Compound, Symmetry, Case, Method, Remark, Result, experimental value
ZnN2H4Te, "P21, No. 4", -, PET-OMAD-S (machine-learned potential), without LO-TO splitting, maximum zone-center phonon frequency (no LO-TO splitting) 3311 cm⁻¹, -
ZrSiCSn, "P3m1, No. 156", on the lattice of GeSiCSn, BLYP+SOC, -, mean density of states in a window of roughly ±0.4 eV centred on E_F 0.569 states/eV per atom, -
rock-salt NbN, -, -, SCAN, -, average volume per atom 10.9 A^3/atom, volume 10.47 Å³/atom (diffraction)
TiRuCo2Si8, "P2/m, No. 10", at 4 GPa, DFT (r2SCAN), -, lattice parameter along the a axis 6.146 Å; b-axis length 3.686 Å; c 7.530 Å; crystal density 4.956 g/cm^3; mean nearest-neighbour distance 2.297 Å; mean Co-site bond distance (CN = 8) 2.276 Å, -
AuCu3Sn4, "Pmma, No. 51", -1% biaxial strain in the (001) plane, PET-MAD-S 1.6 (machine-learned potential), -, average volume per atom 19.7 A^3/atom, -
MoO3, "Pm-3m, No. 221", -, DFT (PBEsol), -, DOS(E_F) 0.173 states/eV per atom; mean Fermi speed 1.967 10⁵ m/s, -
ScAu2FeO4, "C2/m, No. 12", -, DFT (PBE), -, enthalpy of formation -1.48 eV per atom, -
CuIn2Sn2, C2/c, -3% uniaxial strain along [010], DFT (PBEsol), -, average volume per atom 22.6 A^3/atom, -
PbO, -, "atomically thin sheet, -1% biaxial strain in its plane", DFT (PBE), -, theoretical E_g^dir 2.592 eV, -
Cu2InGaO4, "P-3m1, No. 164", -, DFT (LDA), -, enthalpy of formation -1.42 eV per atom, -
MoReS4, -, sheet, DFT (PBE), -, mean density of states in a window of roughly ±0.2 eV centred on E_F 0.555 states/eV per atom, -
rhombohedral Ba2BiSbO6, -, -, DFT (LDA), -, theoretical band-gap energy 1.83 eV, -
Cd2SSe, P3m1, -1.5% biaxial strain in the (11-20) plane, Stillinger-Weber (force field), -, total energy per atom referenced to zero strain 4.487 meV/atom; avg. in-plane stress (+ = tension) -1.855 GPa, -
WMoB4, "P-6m2, No. 187", -, DFT (PBEsol), -, mean density of states in a window of roughly ±0.4 eV centred on E_F 0.285 states/eV per atom; relative energy vs. the P-3m1 ordering with 14% heteroatomic pairs 1.332 meV/atom, -
B4NPAs2, "R3m, No. 160", -, DFT (PBEsol), -, enthalpy of formation -0.01 eV per atom, -
cubic GeS, "Fm-3m, No. 225", -, DFT (r2SCAN), -, average volume per atom 19.5 A^3/atom, GeS (Pnma): volume 20.48 Å³/atom (diffraction)
Nb, -, +1% biaxial strain in the (001) plane, MEAM (force field), -, total energy per atom referenced to zero strain 2.511 meV/atom; avg. in-plane stress (+ = tension) 2.221 GPa, -
Cs2LiAlH6, "Fm-3m, No. 225", -, SevenNet-l3i5 (machine-learned potential), -, c11 22.28 GPa; c12 23.61 GPa; c44 25.30 GPa, -
Ba2CdGeO5, "Pmm2, No. 25", -, MACE-MPA-0 (machine-learned potential), -, average volume per atom 17.6 A^3/atom, -
Mo2Re2S5Se3, Cm, -, PBE+D3(BJ), -, enthalpy of formation -0.60 eV per atom, -
Pb3HfZr2O9, P4/mmm, -, SevenNet-l3i5 (machine-learned potential), -, enthalpy of formation -2.43 eV per atom, -
CuAl2-type CrSb2, "I4/mcm, No. 140", spins alternating (001) planes, DFT (PBE), -, magnetic moment 0.01 μB per atom, CrSb2 (I4/mcm): saturation moment per atom 0.4 μB (saturation moment)
CoPtNiSi6, "P3m1, No. 156", -, MACE-MPA-0 (machine-learned potential), -, G_VRH 38.54 GPa; polycrystalline Young's modulus (Hill) 107.1 GPa; c11 210.4 GPa; c12 126.9 GPa; c13 138.1 GPa; c33 236.8 GPa, -
GaSb, R-3m, -, DFT (LDA), -, mean density of states in a window of roughly ±0.2 eV centred on E_F 0.515 states/eV per atom; mean Fermi speed 12.60 10⁵ m/s, -
Li3Zn, Fm-3m, -, revPBE+D3(BJ), -, mean density of states in a window of roughly ±0.2 eV centred on E_F 0.420 states/eV per atom; mean Fermi speed 7.740 10⁵ m/s; G_VRH 11.31 GPa; polycrystalline Young's modulus (Hill) 30.20 GPa; c11 33.94 GPa; c12 28.75 GPa, -
In2PAs, "R3m, No. 160", -1.5% biaxial strain in the (0001) plane, GFN1-xTB (tight binding), -, average volume per atom 26.8 A^3/atom, -
Hg2SSe, "Amm2, No. 38", -, rev-vdW-DF2, -, enthalpy of formation 0.00 eV per atom, -
WSi, "Cmmm, No. 65", -, DFT (LDA), doubtful, mean Fermi speed 8.173 10⁵ m/s, -
LaLiH2F2, "R3m, No. 160", at 8 GPa, DFT (PBEsol), -, theoretical E_g^dir 2.729 eV, -
Ga3B3N5Sb, P3m1, -, rev-vdW-DF2, doubtful, mean density of states in a window of roughly ±0.4 eV centred on E_F 0.244 states/eV per atom, -
Sc5AlN6, "C2/m, No. 12", -, DFT (r2SCAN), -, shortest Sc nearest-neighbour distance 2.207 Å; longest Sc bond length in the first coordination shell 2.272 Å, -
PtNi3SiGe3, "Pm, No. 6", -, DFT (PBEsol), -, theoretical band-gap energy 0.00 eV, -